Simulation summary

B4PAsSb2 (space group I-42m) / GGA-PBEsol (remark: doubtful) / mean clamped-ion dielectric constant 10.99 / average lattice thermal conductivity at 300 K 151.0 W/(m K) / κL perpendicular to c at 300 K 161.5 W/(m K) / κph ∥ c at 300 K 129.9 W/(m K) / lattice thermal conductivity (κxx + κyy + κzz)/3 at 300 K with one isotope per element 170.5 W/(m K) / mean long-wavelength refractive index 3.315
TaWMo2 (space group Fm-3m) / GGA-PBE (remark: doubtful) / mean carrier speed at the Fermi energy 7.188 10⁵ m/s
alpha-LiMgP / GGA-PBEsol / Poisson's ratio (Hill) 0.193 / polycrystalline longitudinal elastic wave velocity vl 7.659 km/s / polycrystalline shear wave velocity 4.722 km/s / θD from the mean sound velocity 595.0 K
LiF (space group Fm-3m) / GGA-PBEsol / average volume per atom 8.0 Å^3/atom; vs experimental value: volume 8.17 Å³/atom (diffraction)
AgAl (space group No. 156) / GGA-PBEsol / electron-phonon resistivity at 300 K 9.0 micro-ohm cm
delafossite copper indium oxide (space group No. 166), 6 GPa / GGA-PBE (remark: without LO-TO splitting) / highest phonon wavenumber at q = 0 (without LO–TO splitting) 665 cm⁻¹; vs experimental value: CuInO2 (3-layer polytype, R-3m) at ambient pressure: highest zone-centre phonon 678 cm⁻¹ (powder, Raman)
KNa₂CuO₂ (space group No. 107) / DFT-LDA / me* 0.73 m_0
RbN3 (space group P4/mmm), +3% biaxial strain in the (100) plane / r²SCAN / calculated minimum direct band gap 4.133 eV
beta1-NiZn (space group No. 123) / GGA-PBE / θD from the mean sound velocity 394.4 K
Ti₄CN₃ (space group No. 123) / PW91 / average volume per atom 9.8 Å^3/atom
BaAgTeF (space group No. 129) / HSE06@PBE / calculated minimum direct band gap 2.564 eV
ZnTe (space group F-43m), at 2 GPa / DFT-LDA / me* 0.09 m_0; vs experimental value: ZnTe (F-43m) at ambient pressure: electron mass 0.13 m_e
W₄Nb (space group No. 166) / r²SCAN / average volume per atom 16.2 Å^3/atom
half-Heusler ScPtSb (space group F-43m) / PET-OMat-S (machine-learned potential) / average volume per atom 21.7 Å^3/atom
GaAlP₂ (space group No. 115) / GGA-PBEsol / unit-cell parameter a 3.857 Å / c-axis length 5.447 Å / D_calc 3.251 g/cm³ / mean nearest-neighbour (NN) spacing 2.361 Å / shortest P–neighbor distance in the first coordination shell 2.360 Å / maximum first-shell bond length around phosphorus 2.361 Å
Ti₂Ga (space group No. 194) / vdW-DF-C09 / calculated bandgap 0.00 eV
Si₃C (space group No. 115) / revTPSS (remark: doubtful: it includes the strain energy of another functional's geometry) / mixing energy relative to Si and C in the Fd3̄m structure 195.3 meV atom⁻¹
TlSe-type TlInS2 (space group I4/mcm) / r2SCAN+rVV10 (remark: doubtful: it includes the strain energy of another functional's geometry) / E_f -0.73 eV per atom
C15 YPt₂ / GGA-PBE / DOS near EF (about ±0.2 eV) 0.544 states/eV per atom
Zn₂STe (space group No. 156), ε_biax = -1% in the (0001) plane / PBEsol on HSE06 bands with spin–orbit coupling / μn (directional avg., T = 300 K) 462.8 cm2/V·s / average electron mobility μe parallel to the strain plane at 300 K 439.8 cm2/V·s / electron mobility perpendicular to the strained plane at 300 K 509.0 cm2/V·s / 300 K hole mobility μp, avg. over crystal directions 163.0 cm2/V·s / hole mobility at 300 K averaged over directions in the strained plane 229.7 cm2/V·s / out-of-plane hole mobility at 300 K (normal to the strain plane) 29.66 cm2/V·s
Ti₂InC MAX phase, +2% biaxial strain parallel to (0001), zero out-of-plane strain / GGA-PBE / DOS near EF (about ±0.2 eV) 0.313 states/eV per atom
cubic perovskite RbMgF3 (space group Pm-3m) / GGA-PBEsol / unit-cell parameter a 4.055 Å / D_calc 4.154 g/cm³ / mean nearest-neighbour (NN) spacing 2.195 Å / mean nearest-neighbour (NN) distance of rubidium for a coordination number of 12 2.867 Å
rock-salt barium sulphide / PBE0@PBE / calculated bandgap 3.73 eV; vs experimental value: band gap 3.78 eV
Mg₃ZnO₄ (space group No. 221) / PBEsol+D3(BJ) / me* 0.28 m_0